## ordered Ge0.25Si0.75O2 (C2, #5), at p = 9 GPa
rigid-ion Morse (force field) results
V/N: 11.2 Å³/atom

## SnGeSb4Te8, ultrathin sheet, uniaxial strain εyy = -1.6%, y in-plane and ⊥ shortest lattice vector
PBE results
calculated Eg^dir: 0.374 eV

## HfZr2GeO8 (Cm, #8)
HSE06 results
calculated Eg^dir: 5.540 eV

## SiO2 (C2/c, #15), -1.5% axial strain in the [100] direction
PBEsol results
average electron effective mass: 0.55 mₑ
expt.: SiO2 (amorphous): electron mass 0.5 m_e (film, tunnelling effective mass, thermally grown thin oxide, Fowler-Nordheim tunnelling)

## galena (PbS) (Fm-3m, #225), starting from the Pmmn structure
PBE results
Hill-averaged shear modulus GH: 29.21 GPa
modulus of elasticity (Hill average): 73.60 GPa
energy relative to the rock-salt phase: -0.08 meV atom⁻¹
Hill-averaged Poisson ratio: 0.260
longitudinal wave velocity of the polycrystalline aggregate: 3.533 km s⁻¹
transverse acoustic velocity vT in polycrystalline form: 2.013 km s⁻¹
expt.: shear modulus 31.9 GPa (galena, 298 K, Voigt-Reuss-Hill average), Young's modulus 70.4 GPa (ultrasonic pulse echo), Poisson's ratio 0.276 (isotropic average of measured elastic constants), longitudinal speed of sound 3450 m/s (300 K, ultrasonic pulse-echo), transverse speed of sound 1910 m/s (NaCl type)

## wurtzite CdSe
WC results
calculated band gap Eg: 0.51 eV
expt.: band gap 1.74 eV (α, 298 K)

## Sn8AuCo (C222, #21)
optB86b-vdW results
mean density of states in a window of roughly ±0.2 eV centred on EF: 0.443 states/eV per atom

## fcc Al, fcc (A1) input geometry
PBE results
C44: 31.82 GPa
expt.: C44 28.34 GPa (single crystal, 300 K)

## Ga2MgLiGe2 (P3m1, #156), strained +4.5% in shear between [0001] and [1-100]
PBEsol results
mean density of states in a window of roughly ±0.2 eV centred on EF: 0.291 states/eV per atom
strain energy per atom: 3.091 meV atom⁻¹
shear stress τ: 1.226 GPa

## Ti2SrBaO6 (Fm-3m, #225), -1.5% axial strain in the [111] direction
CHGNet 0.3.0 (machine-learned potential) results
min. optical phonon freq. at Γ (imag. as negative): -159.6 cm-1

## HfO2 (P4_2/nmc, #137), under biaxial strain of +3% in the (001) plane
PBE results
remark: doubtful
directional harmonic mean hole mass ⟨1/mh*⟩⁻¹: 1.388 mₑ

## Fe2ReYSi2 (Cmmm, #65)
LDA results
mean density of states in a window of roughly ±0.2 eV centred on EF: 1.087 states/eV per atom
spin polarisation near the Fermi level: -19.53 %
largest single-site spin moment (m_max): 1.221 μB

## AlGa3P3Sb (Pmm2, #25)
PET-MAD-S 1.6 (machine-learned potential) results
elastic Debye temperature θD: 375.4 K

## ordered Sc0.5Ga0.5N (Pna2_1, #33), lattice parameters set to ScAlN2 values
PBEsol results
calculated Eg^dir: 2.711 eV

## rock-salt SrTe (Fm-3m), +1.6% biaxial strain in the (001) plane
LDA results
calculated Eg^dir: 2.233 eV
expt.: unstrained SrTe (Fm-3m): smallest direct gap 3.6 eV (optical spectroscopy)

## ZnPb2F6 (I4/mmm, #139), at p = 7.5 GPa
rVV10 results
directional harmonic mean hole mass ⟨1/mh*⟩⁻¹: 1.185 mₑ

## Al2BiScO6 (P4/mmm, #123), lattice parameters set to LuBiAl2O6 values
r2SCAN results
calculated band gap Eg: 2.31 eV

## Cd3PbS2Se2 (Cm, #8), under biaxial strain of +2% in the (100) plane
TPSS results
calculated band gap Eg: 0.53 eV

## LuAgSeTe (R3m)
PBE+D3(BJ) results
calculated Eg^dir: 1.759 eV

## TiSrO3 (P4mm, #99)
LDA results
density ρ: 5.291 g/cc
average nearest-neighbor distance: 2.085 Å
lattice constant a: 3.862 Å
c lattice constant: 3.862 Å
average distance from the Sr site to its 8 nearest neighbors: 2.727 Å
expt.: TiSrO3 (cubic perovskite, Pm-3m): density 5.118 g/cm³ (ceramic, X-ray (theoretical) density from measured unit cell volume, X-ray diffraction)

## MgHfSi2O7 (C2), +1.2% biaxial strain in the (010) plane
PBEsol results
average electron effective mass: 0.57 mₑ

## SnZnO3 (C2/m, #12), +1.2% axial strain in the [010] direction
r2SCAN results
V/N: 12.2 Å³/atom

## Cu3Ag2 (R-3m, #166)
EAM (force field) results
remark: without LO-TO splitting
highest optical phonon frequency at Γ: 243 cm-1

## WNb (Cmmm, #65), at p = 6 GPa
PBEsol results
mean density of states in a window of roughly ±0.2 eV centred on EF: 0.591 states/eV per atom

## Al2Ga3InP6 (P3m1, #156)
GFN1-xTB (tight binding) results
Hill-averaged shear modulus GH: 33.86 GPa
modulus of elasticity (Hill average): 87.63 GPa
C11: 119.8 GPa
C12: 51.80 GPa
C13: 39.53 GPa
C33: 136.8 GPa

## antifluorite Ag2Te (Fm-3m)
PBE results
V/N: 25.5 Å³/atom
expt.: Ag2Te (P21/c): volume 22.58 Å³/atom (295 K, diffraction)

## Chevrel-phase Mo6LiSe8
vdW-DF-cx results
mean density of states in a window of roughly ±0.4 eV centred on EF: 0.530 states/eV per atom

## CuInO (Cmme, #67)
PBEsol results
remark: doubtful
c lattice constant: 3.988 Å

## FeCuBaYO5 (P4mm, #99), +3% strain along the [001] axis, no transverse cell relaxation
MACE-MPA-0 (machine-learned potential) results
remark: doubtful: it relaxed to a cell whose proportions differ from the given one's by over 8%
strain energy per atom: 3.879 meV atom⁻¹
applied uniaxial stress (σ > 0 for tension): 2.959 GPa

## AgTe2Se (I4/mmm, #139), -3% axial strain in the [001] direction
PBEsol results
V/N: 24.6 Å³/atom

## Mn2As (P4/nmm, #129)
LDA results
mean density of states in a window of roughly ±0.2 eV centred on EF: 0.899 states/eV per atom
spin polarisation near the Fermi level: -12.48 %
largest single-site spin moment (m_max): 2.725 μB
expt.: ordered moment 3.7 μB (Cu2Sb (C38) type, for Mn, 298 K, A site, neutron diffraction)

## Nb3HfO8 (Cmmm, #65)
PBE results
mean density of states in a window of roughly ±0.4 eV centred on EF: 0.581 states/eV per atom